At the DFT (PBE) level, a neutral Li interstitial defect (Li_i) in AuAsO4 (C2/c) (cell size N_atoms = 36) shows a greatest distance moved by any host atom of 0.251 Å.
At the r2SCAN+rVV10 level, a freestanding sheet of 1T-HfS2 (4-layer stack) shows an IP of 6.61 eV.
According to r2SCAN meta-GGA, CaBe2AsP (C2/m) (remark: doubtful: it includes the strain energy of another functional's geometry) has an energy relative to the composition-weighted average of CaBe2P2 and CaBe2As2 in their P-3m1 forms of 3.823 meV/atom.
At the DFT-LDA level, ordered PbSe0.5Te0.5 (110) (P4mm) (12.7 Å thick layer) (remark: doubtful: it includes the strain energy of another functional's geometry) shows a specific surface energy of 0.25 J/m^2.
At the WC level, B2 CsCl (110) (14.4 Å thick layer) shows an EA of 0.83 eV.
According to DFT (PBE), a freestanding sheet of iron nickel sulfide (FeNi3S4) (remark: doubtful: the cell and its end members may not have kept one structure) has a mixing energy relative to isostructural FeS and NiS sheets of -25.32 meV/atom.
According to DFT (PBE), ordered Na0.5Li0.5MgVO4 (Amm2) has a mean high-frequency relative permittivity of 3.458 and a n_avg (long-wavelength limit, mean over directions) of 1.860.
At the DFT (PBE) level, the (010) surface of β-Ga2Se3 (Cc) (11.7 Å film) shows a calculated lowest direct bandgap of 1.408 eV. In experiments on bulk Ga2Se3 (Cc), the band gap is 2.28 eV (optical absorption edge).
According to DFT (PBEsol), manganese zinc telluride (MnZnTe2) (R3m) (remark: not the ground state) has a calculated VBM–CBM gap of 0.00 eV. When MnZnTe2 (alloy, F-43m) is measured, the optical gap is 2.0 eV (UV-vis-NIR absorption edge).
According to DFT (PBE), ordered Sc0.5In0.5N (R-3m) (remark: doubtful: it includes the strain energy of another functional's geometry) has a formation enthalpy of -0.75 eV atom⁻¹.
According to DFT (PBEsol), ordered In0.5Al0.5GaS3 (Cm) has a mean atomic volume of 20.1 Å3/atom.
At the DFT-LDA level, the (100) surface of GaInAlN3 (C2/m) (7.5 Å film) (remark: doubtful: it includes the strain energy of another functional's geometry) shows a specific surface energy of 2.26 J/m^2.
At the PET-OMAD-S (machine-learned potential) level, ordered AlP0.4As0.6 (Cm) shows a bulk modulus K of 74 GPa.
According to MACE-MPA-0 (machine-learned potential), the (001) facet of low cristobalite (SiO2) (7.0 Å thick layer) has a specific surface energy of 1.91 J/m^2. Experimentally, SiO2 (phase not stated) has a mean surface energy of 0.2577 J/m² (powder, filler surface in air, sum of dispersion and polar components, gravimetric wetting measurement).
At the PET-MAD-S 1.6 (machine-learned potential) level, gallium aluminum phosphide (Ga2AlP3) (P3m1) shows a formation enthalpy of -0.59 eV atom⁻¹.
At the PET-OMat-S (machine-learned potential) level, a neutral N vacancy (site 6 of 8) in In3Ga2Al3N8 (P3m1) (48-atom cell, from the pure elements) shows a formation energy E_f of 2.38 eV.
At the DFT (PBE) level, the (0001) surface of FeCo2 (P-3m1) (6.2 Å film) shows a work function of 4.91 eV.
According to r2SCAN meta-GGA, the (100) surface of RuNiSnSi (Pmn21) (7.4 Å film) has a D(E) averaged from about 0.2 eV below to about 0.2 eV above EF of 0.439 states/eV per atom.
According to HSE06 hybrid DFT, As substituting for Te (next to 2 Bi and 4 Sb) in a sheet of BiSbTe3 (8.33% As) has a calculated largest energy gap near the Fermi level of 0.726 eV and a calculated ε(lowest unoccupied) − ε(highest occupied) of 0.000 eV.
At the DFT (PBEsol) level, a substitutional Mn impurity at the W site (Mn_W) in intermetallic WRe (Cmmm) (doped with 6.25% manganese) shows a cell parameter a of 3.106 Å, a b of 4.420 Å, a c of 4.393 Å, a mean dopant-site bond length (CN = 8) of 2.686 Å and a change in cell volume per atom of -0.665 %.
According to PET-OMat-S (machine-learned potential), IrPt3GeSi3 (Pm) has a bulk modulus K of 178 GPa.
At the DFT (PBE) level, L12 PtCu3 (111) (10.8 Å thick layer) shows an average nearest-neighbor distance ⟨dNN⟩ of 2.611 Å, a film thickness measured between the outermost atomic centers of 8.572 Å and a closest atom–atom distance of 2.595 Å.
According to DFT (PBE), Al3As2Sb (11-20) (P3m1) (6.2 Å thick layer) has an EA of 4.91 eV.
According to MACE-MPA-0 (machine-learned potential), iron nickel boride (Fe3NiB2) (Fmm2) has a formation enthalpy of -0.26 eV atom⁻¹.